Calculated properties

Task: estimate the HSE06 result for U2H2BrCl3 (P3m1).
Answer: calculated smallest direct gap 2.37 eV

Task: estimate the HSE06 result for KPd(SO4)2 (C2/m).
Answer: calculated smallest direct gap 2.17 eV

Task: estimate the r²SCAN result for NaNpO4 (Cmmm).
Answer: calculated smallest direct gap 1.28 eV and calculated band gap in the presence of spin-orbit coupling 0.94 eV

Task: estimate the HSE06 result for C20H32CoN10O8 (P-1).
Answer: calculated smallest direct gap 4.61 eV

Q: What does HSE06 give for K2ThSe3 (C2/m)?
A: The calculated smallest direct gap is 3.48 eV, the calculated band gap in the presence of spin-orbit coupling is 3.34 eV and the calculated smallest same-k valence-to-conduction gap with SOC is 3.39 eV.

Q: What does HSE06 give for Na2CuMnF8 (C2/m)?
A: The calculated smallest direct gap is 4.34 eV.

Q: What does HSE06 give for EuUBr6 (C2/c)?
A: The calculated smallest direct gap is 1.30 eV.

Task: estimate the GW (G0W0@r²SCAN) result for BaIn2O4 (P21/m).
Answer: calculated smallest direct gap 4.20 eV, renormalisation factor Z at the valence-band maximum 0.76, quasi-particle pole strength at the conduction band bottom 0.83, calculated band gap in the presence of spin-orbit coupling 4.09 eV and calculated smallest same-k valence-to-conduction gap with SOC 4.20 eV
In experiments on BaIn2O4 (monoclinic, P21/c), the band gap is 2.8 eV (powder, diffuse reflectance).

Q: What does HSE06 give for GaTeF (Pm)?
A: The calculated smallest direct gap is 2.92 eV, the calculated band gap in the presence of spin-orbit coupling is 2.62 eV and the calculated smallest same-k valence-to-conduction gap with SOC is 2.67 eV.

Q: What does HSE06 give for MgZn2Br6 (C2/c)?
A: The calculated smallest direct gap is 4.28 eV, the calculated band gap in the presence of spin-orbit coupling is 4.15 eV and the calculated smallest same-k valence-to-conduction gap with SOC is 4.15 eV.

Task: estimate the r²SCAN+rVV10 result for CH3CsN2O (P212121).
Answer: calculated smallest direct gap 4.85 eV

Q: What does HSE06 give for RbCeVO5 (C2/c)?
A: The calculated smallest direct gap is 3.89 eV, the calculated band gap in the presence of spin-orbit coupling is 3.79 eV and the calculated smallest same-k valence-to-conduction gap with SOC is 3.81 eV.

Q: What does HSE06 give for K3HgNi2F9 (P-3m1)?
A: The calculated smallest direct gap is 4.54 eV and the calculated band gap in the presence of spin-orbit coupling is 4.45 eV.

Q: What does HSE06 give for Ra2ScPuO6 (Fm-3m)?
A: The calculated smallest direct gap is 2.83 eV.

Task: estimate the HSE06 result for PtTeSe4 (C2/m).
Answer: calculated smallest direct gap 0.68 eV, calculated band gap in the presence of spin-orbit coupling 0.45 eV and calculated smallest same-k valence-to-conduction gap with SOC 0.67 eV

Task: estimate the HSE06 result for CaMo(BO3)2 (C2/c).
Answer: calculated smallest direct gap 2.16 eV

Q: What does HSE06 give for Sr2Ta2O7 (Fd-3m)?
A: The calculated smallest direct gap is 3.08 eV, the calculated band gap in the presence of spin-orbit coupling is 3.02 eV and the calculated smallest same-k valence-to-conduction gap with SOC is 3.02 eV.
As measured, Sr2Ta2O7 (Cmcm) has a band gap of 4.6 eV.

Task: estimate the HSE06 result for MgCrPuO6 (P21/c).
Answer: calculated smallest direct gap 2.51 eV

Task: estimate the HSE06 result for YMnAlO5 (Pbam).
Answer: calculated smallest direct gap 3.82 eV

Q: What does HSE06 give for GeS (Fddd)?
A: The calculated smallest direct gap is 1.34 eV and the calculated band gap in the presence of spin-orbit coupling is 1.18 eV.
In experiments on GeS (Pnma), the smallest direct gap is 1.6 eV (single crystal, room-temperature absorption) and the band gap is 1.59 eV (single crystal, room-temperature absorption).

Task: estimate the HSE06 result for Rb4RuO4 (I4/m).
Answer: calculated smallest direct gap 2.20 eV

Q: What does HSE06 give for GaAsO4 (Cmcm)?
A: The calculated smallest direct gap is 4.13 eV and the calculated band gap in the presence of spin-orbit coupling is 4.02 eV.

Q: What does HSE06 give for POBr3 (Pnma)?
A: The calculated smallest direct gap is 4.44 eV and the calculated band gap in the presence of spin-orbit coupling is 4.35 eV.

Q: What does HSE06 give for Rb2SnI2Br4 (I4/mmm)?
A: The calculated smallest direct gap is 1.52 eV, the calculated band gap in the presence of spin-orbit coupling is 1.33 eV and the calculated smallest same-k valence-to-conduction gap with SOC is 1.33 eV.

Q: What does r²SCAN give for Cs2RbIrO4 (I-4m2)?
A: The calculated smallest direct gap is 0.58 eV and the calculated band gap in the presence of spin-orbit coupling is 0.47 eV.

Task: estimate the HSE06 result for CoTeBr (R3m).
Answer: calculated smallest direct gap 2.56 eV, calculated band gap in the presence of spin-orbit coupling 1.32 eV and calculated smallest same-k valence-to-conduction gap with SOC 2.34 eV

Task: estimate the HSE06 result for AgZnFeF6 (P-31c).
Answer: calculated smallest direct gap 3.32 eV

Q: What does HSE06 give for Na5TaS4Cl2 (Amm2)?
A: The calculated smallest direct gap is 3.67 eV, the calculated band gap in the presence of spin-orbit coupling is 3.63 eV and the calculated smallest same-k valence-to-conduction gap with SOC is 3.66 eV.

Task: estimate the HSE06 result for Cs3Na2I3Br2 (I4/mmm).
Answer: calculated smallest direct gap 4.65 eV, calculated band gap in the presence of spin-orbit coupling 4.31 eV and calculated smallest same-k valence-to-conduction gap with SOC 4.31 eV

Task: estimate the r²SCAN result for Sc3C2Br (P63/mmc).
Answer: calculated smallest direct gap 0.87 eV

Task: estimate the HSE06 result for Rb5NbO4F2 (Amm2).
Answer: calculated smallest direct gap 5.19 eV and calculated band gap in the presence of spin-orbit coupling 5.18 eV

Task: estimate the HSE06 result for perovskite EuScO3.
Answer: calculated smallest direct gap 3.11 eV